DFT (PBEsol) gives Cd2SiGeN4 in I-4, #82 (superlattice period 3 + 3) a volume of 12.4 Å³ per atom. hybrid DFT (HSE06) gives ZrO2 in P42/nmc, #137 a volume of 11.2 Å³ per atom. When it is measured, the volume is 11.16 Å³/atom (diffraction).